Simulation summary

r2SCAN gives O$_6$Pb$_2$SnTi (space group Pmm2, no. 25) (under uniaxial strain of +1% in the [100] direction) a computed band gap of 2.68 eV.
MACE-MPA-0 (machine-learned potential) predicts that O$_2$Pb$_3$S (space group P$\bar{3}$m1, no. 164) has a lowest optical phonon at the zone centre (negative if imaginary) of -136.2 cm⁻¹.
Stillinger-Weber (force field) gives Hg$_3$Se$_2$Te$_3$Zn$_2$ (space group R3m, no. 160) (+2.4% uniaxial deformation along [11$\bar{2}$0], cell otherwise fixed) an energy relative to the unstrained cell of 3.820 meV/atom and a uniaxial stress, positive in tension of 1.779 GPa.
PBEsol predicts that As$_4$Ga$_8$NP$_3$ (space group R3m, no. 160) (+0.75% (0001) biaxial strain) has a volume of 20.3 Å³/atom.
LDA gives FeSb (space group Cmcm, no. 63) a net magnetic moment of 0.00 μB/atom.
GW (G0W0@PBE) predicts that WMoSeTe2S (space group P3m1) (+1.5% biaxial strain in the (0001) plane, other dimensions held) (remark: doubtful) has a computed band gap of 0.75 eV.
PET-OMat-S (machine-learned potential) gives SrCaTi2O6 (space group P4/mmm) (at 8 GPa) a volume of 11.5 Å³/atom.
GFN1-xTB (tight binding) predicts that C$_3$Ge$_2$PbSi$_4$ (space group I$\bar{4}$m2, no. 119) has a lowest optical phonon at the zone centre (negative if imaginary) of 73.80 cm⁻¹.
PBEsol gives L12 Ni$_3$Si (-1% (001) biaxial strain) (remark: without LO-TO splitting) a highest zone-center phonon frequency of 347 cm-1.
LDA gives Ge$_3$O$_6$S (space group Cmcm, no. 63) a computed smallest direct gap of 2.590 eV.
MEAM (force field) predicts that L12 Co$_3$Ti (space group Pm$\bar{3}$m, no. 221) (-1% (110) biaxial strain) has a volume of 11.6 Å³/atom. Experimentally, unstrained Co3Ti (Pm-3m) has a volume of 11.38 Å³/atom (diffraction).
PET-OMat-S (machine-learned potential) predicts that Au$_3$K$_3$Sb$_2$ (space group R$\bar{3}$m, no. 166) (under uniaxial strain of -1.5% in the [0001] direction) has a lowest optical phonon at the zone centre (negative if imaginary) of 24.90 cm⁻¹.
GFN1-xTB (tight binding) predicts that zinc-blende AsGa (space group F$\bar{4}$3m, no. 216) (applied [110]–[001] shear of +1.5%) (remark: without LO-TO splitting) has a highest zone-center phonon frequency of 215 cm-1. In experiments on unstrained AsGa (F-43m), the highest zone-centre phonon is 268.2 cm⁻¹ (far-infrared ellipsometry).
PBE gives GeLi$_8$O$_8$Si (space group Amm2, no. 38) (under uniaxial strain of +0.8% in the [010] direction) a mean electron effective mass of 0.64 m_e.
r2SCAN gives HfRe$_2$ (space group P6$_3$/mmc, no. 194) a volume of 17.1 Å³/atom.
SevenNet-0 (machine-learned potential) predicts that B$_2$CoFe$_2$Mn (space group Cm, no. 8) (-1.6% (001) biaxial strain) has an energy relative to the unstrained cell of 4.961 meV/atom and a mean in-plane stress, positive in tension of -5.764 GPa.